VCrPt<sub>2</sub> (P4/mmm, tetragonal) (SL with (m, n) = (1, 1)) was studied in GGA-PBEsol, where its total magnetic moment per atom equals 0.15 μB/atom. EuZnGe (P6<sub>3</sub>/mmc, hexagonal) was studied in GGA-PBEsol, where its mass density equals 7.506 g cm⁻³, its average distance from each atom to its closest neighbor equals 2.708 Å, its unit-cell parameter a equals 4.268 Å, its lattice constant c equals 8.131 Å and its average distance between Ge and its 3 nearest neighbours equals 2.464 Å. Experiment gives EuZnGe (P63/mmc) a = 4.37, c = 8.599 Å (hexagonal ZrBeSi-type, single crystal, 300 K, synchrotron single-crystal XRD).